Computed values

triclinic ordered SnS₁.₅Se₀.₅ (#2), +1.6% biaxial strain in the (100) plane, other dimensions held / PBE0 / calculated band gap Eg 2.26 eV
tetragonal LaY₂In₃ (#123) / GGA-PBEsol / DOS within ~0.2 eV of EF 0.543 states/eV per atom / arithmetic mean of the Voigt and Reuss shear moduli 25.65 GPa / Young's modulus E in the Hill approximation 67.43 GPa / C11 71.61 GPa / C12 54.70 GPa / C13 53.78 GPa
orthorhombic Mn₃CoB₂ (#42) / r2SCAN+rVV10 / cell volume per atom 9.1 Å³/atom
C49-titanium disilicide / OFR2 / cell volume per atom 14.1 Å³/atom [observed: TiSi2 (Fddd): volume 14.14 Å³/atom (diffraction)]
trigonal TiW₂CN₂ (#156) / GGA-PBEsol / C33 790.8 GPa / C44 210.3 GPa / polycrystalline Poisson's ratio ν (Hill average) 0.230 / longitudinal sound speed in the polycrystalline material 7.212 km/s / polycrystalline transverse sound velocity 4.269 km/s / Debye temperature (elastic) 653.3 K
rhombohedral ordered Ga₂Si₀.₅Ge₁.₅O₇ (#166) / r2SCAN+D3(BJ) / cell volume per atom 9.3 Å³/atom
SrInSnH (P3m1) / LDA / calculated band gap Eg 0.37 eV
rhombohedral ordered In₀.₄Al₀.₆N (#166) / MACE-MPA-0 (machine-learned potential) / cell volume per atom 10.3 Å³/atom
L12 Fe₃Ga (#221) / HSE (remark: without LO-TO splitting) / highest-frequency Γ mode without LO–TO splitting 288 cm-1
monoclinic Ag₃AlGa₂O₆ (#12), -1% uniaxial strain along [001] / HSE / calculated band gap Eg 2.37 eV
tetragonal HfPd₂Ag (#139) / PET-OMat-S (machine-learned potential) (remark: without LO-TO splitting) / highest-frequency Γ mode without LO–TO splitting 172 cm-1
WC-type zirconium monosulfide (#187), +1% biaxial strain in the (10-10) plane / r²SCAN / lowest zone-centre optic mode frequency (negative when imaginary) 293.4 cm-1